Calculated properties

HSE06 gives Sr3V2O8 in R-3m (-1.5% uniaxial strain along [1-100]) a calculated smallest direct gap of 5.429 eV. Measurements on unstrained Sr3V2O8 (R-3m) find a band gap of 3.45 eV (powder, 295 K, UV-visible diffuse reflectance).